Calculated properties

## Ba₃H₄Cl [P-31m]
r2SCAN+rVV10 results
volume: 23.3 Å³ per atom

## β-molybdenum digermanide
r2SCAN meta-GGA results
volume: 15.0 Å³ per atom
experimental value: MoGe2 (Pnma): volume 15.65 Å³/atom (diffraction)

## CoLiRb₂F₆ [Fm-3m]
r2SCAN+U results
volume: 13.6 Å³ per atom

## Ag₂PtCl₆ (silver hexachloroplatinate) [P-31m]
DFT-LDA results
volume: 20.5 Å³ per atom